Calculations on ScInO₃ (P6₃/mmc) with PET-MAD-S 1.6 (machine-learned potential) yield a cell volume per atom of 12.8 Å³/atom.
Calculations on ordered Si₀.₅Ge₀.₂₅Sn₀.₂₅ (P4̄m2) (uniaxial strain ε = -1.6% along [110]) with DFT-PBE yield an elastic strain energy of 1.733 meV/atom and a σ (uniaxial, tension positive) of -1.337 GPa.
Calculations on beta-Lu₂Si₂O₇ (under biaxial strain of +2% in the (010) plane) with HSE06@PBE yield a theoretical Eg (direct) of 6.559 eV. Measurements on unstrained Lu2Si2O7 (C2/m) find an optical gap of 7.15 eV (10 K, exciton peak in synchrotron VUV luminescence excitation).
Calculations on MgSiN₂ (R3m) with PW91 yield a cell volume per atom of 11.2 Å³/atom.
With DFT (r2SCAN), we obtain for Sn₃S₄Se₂ (P3̄m1) a theoretical Eg (direct) of 1.327 eV.
With DFT-PBEsol, we obtain for ZrGa₂BaO₆ (P4/mmm) (keeping the BaAl₂ZrO₆ lattice) a mean distance to the closest neighbouring atom of 2.005 angstrom and an average of the 6 shortest interatomic distances from the Ga site of 1.881 angstrom.
Calculations on 4H-SnS₂ with DFT (LDA) yield an energy relative to the 1T phase of 0.390 meV/atom.
With PBE+D3(BJ), we obtain for Re₂Ta₂S₅Se₃ (Pm) a cell volume per atom of 18.6 Å³/atom.
With SevenNet-l3i5 (machine-learned potential), we obtain for spinel Sn₃N₄ an E_form of 0.16 eV per atom.
With GW (G₀W₀@PBE), we obtain for ZrHfGe₂O₈ (C2/m) (uniaxial strain ε = +1.5% along [010]) a theoretical band gap of 2.86 eV.
Calculations on Co8GeSi7 (R3) with vdW-DF-cx (remark: doubtful: it includes the strain energy of another functional's geometry) yield an E_form of -0.61 eV per atom.
Calculations on SrZrFe4 (F-43m) (at 12 GPa) with DFT-PBE (remark: doubtful) yield a net magnetization of 1.03 μB/atom.
Calculations on AlGaIn₂O₆ (Cm) (under biaxial strain of -0.5% in the (100) plane) with DFT-PBE yield a first-shell Ga bond distance (max.) of 2.178 angstrom and a lattice strain perpendicular to the (100) planes of 0.505 %.
Calculations on wurtzite GaAs (P63mc) with DFT (r2SCAN) yield a cell volume per atom of 22.9 Å³/atom. When GaAs (F-43m) is measured, the volume is 22.59 Å³/atom (diffraction).
With MACE-MPA-0 (machine-learned potential), we obtain for ordered Nb₀.₈Ta₀.₂N (I4/mmm) a lowest ω_opt(Γ) (< 0 if imaginary) of 17.11 cm^-1.
Calculations on NiCoSi₂ (P2₁) (uniaxial strain ε = -1% along [001]) with DFT-PBE yield a first-shell Si bond distance (max.) of 2.790 angstrom and an average Poisson strain of 0.336 %.
Calculations on ZnSiP₂ (I4̄2d) (keeping the ZnGeP₂ lattice) with WC yield an orientationally averaged effective hole mass (harmonic average) of 0.255 m_e. Measurements on unstrained ZnSiP2 (I-42d) find a hole mass of 0.4 m_e.
Calculations on Al2NP (P3m1) (-2.25% biaxial strain in the (10-10) plane) with DFT-PBE yield an elastic strain energy of 11.78 meV/atom and an average in-plane stress (tensile positive) of -5.554 GPa.
With r2SCAN+rVV10, we obtain for alpha-SnO (P4/nmm) an elastic stiffness coefficient c33 of 42.23 GPa, an elastic stiffness coefficient c44 of 33.38 GPa and a Poisson's ratio (Hill) of 0.228.
With LAK, we obtain for eitelite MgNa₂C₂O₆ a cell volume per atom of 10.2 Å³/atom. As measured, it has a volume of 10.52 Å³/atom (diffraction).
With PET-OMAD-S (machine-learned potential), we obtain for Sc₂BN₃ (C2/m) (remark: without LO-TO splitting) a highest Γ-point phonon frequency of 957 cm^-1.
Calculations on WN (P6₃mc) with MACE-MPA-0 (machine-learned potential) yield a cell volume per atom of 12.0 Å³/atom. Experimentally, WN (P-6m2) has a volume of 10.23 Å³/atom (diffraction).
With DFT-PBE, we obtain for GaLaBaO₄ (I4mm) (+3% [001] uniaxial strain, lateral dimensions fixed) a lowest ω_opt(Γ) (< 0 if imaginary) of 71.99 cm^-1, a mean high-frequency relative permittivity of 4.747, a direction-averaged n(0) of 2.179 and a Δn (ne − no) of 0.089.
With DFT (r2SCAN), we obtain for Mg2CdZnO4 (Pmm2) (remark: doubtful: it includes the strain energy of another functional's geometry) an E_form of -2.15 eV per atom.